| Formula | Symmetry | Case | Theory | Remark | Result | observed |
|---|---|---|---|---|---|---|
| orthorhombic nickel germanide | - | uniaxial [010] strain of +3% | DFT-LDA | - | electronic density of states near the Fermi level (within about 0.2 eV) 0.333 states/eV per atom | - |
| C5Ge4Si3 | P3m1, no. 156 | - | OFR2 | - | electronic density of states near the Fermi level (within about 0.4 eV) 0.157 states/eV per atom | - |
| CrTa5 | P4/mmm, no. 123 | - | r2SCAN meta-GGA | - | volume per atom 16.9 Å³/atom | - |
| Au4InY | Cmmm, no. 65 | - | PET-OMat-S (machine-learned potential) | - | formation energy from the elements -0.55 eV/atom | - |
| AuPt2 | Fd-3m, no. 227 | - | r2SCAN meta-GGA | - | volume per atom 17.0 Å³/atom | - |
| CrB-type vanadium monoboride | - | uniaxial [010] strain of -0.8% | DFT (PBEsol) | - | volume per atom 8.8 Å³/atom | unstrained VB (Cmcm): volume 9.43 Å³/atom (diffraction) |
| ScCu4Cd | F-43m | +1.2% biaxial strain in the (110) plane | optPBE-vdW | - | volume per atom 15.2 Å³/atom | - |
| 2H-tungsten diselenide | - | uniaxial [0001] strain of -3% | DD-RSH-CAM | - | calculated electronic band gap 1.27 eV | unstrained WSe2 (P63/mmc): band gap 1.2 eV (indirect) |
| GaGeTe (gallium germanium telluride) | C2/m, no. 12 | uniaxial [100] strain of +2.25% | rVV10 | doubtful: it relaxed to a cell whose proportions differ from the given one's by over 8%; without LO-TO splitting | highest Γ-point phonon frequency 259 cm-1 | unstrained GaGeTe (alpha, trigonal layered, R-3m): highest zone-centre phonon 296 cm⁻¹ (300 K, Raman scattering) |
| InAl3As2Sb2 | R3m | on the lattice of InAl3P2Sb2 | HSE12s | - | calculated electronic band gap 1.35 eV | - |
| Al2TaTi | Cmmm, no. 65 | - | r2SCAN meta-GGA | without LO-TO splitting | highest Γ-point phonon frequency 339 cm-1 | - |
| AgBaCuSr | F-43m, no. 216 | at the lattice parameters of BaSrPdAg | MS2 | - | electronic density of states near the Fermi level (within about 0.2 eV) 0.754 states/eV per atom; mean magnitude of the group velocity on the Fermi surface 4.835 10⁵ m/s | - |
| Ge3S4Se2 | P3m1, no. 156 | - | rev-vdW-DF2 | - | formation energy from the elements -0.26 eV/atom | - |
| CdLa2VO6 | R-3 | - | M06-SX | - | largest atomic spin magnetic moment 0.979 μ_B | - |
| Cr2AlC (chromium aluminum carbide) | C2/m, no. 12 | - | DFT (PBEsol) | - | electronic density of states near the Fermi level (within about 0.4 eV) 0.869 states/eV per atom; spin polarization P close to the Fermi level -14.60 %; largest atomic spin magnetic moment 0.551 μ_B | - |
| KLi2RbSe2 | P4mm, no. 99 | (110)-plane biaxial strain: +3% | DFT-LDA | - | volume per atom 24.6 Å³/atom | - |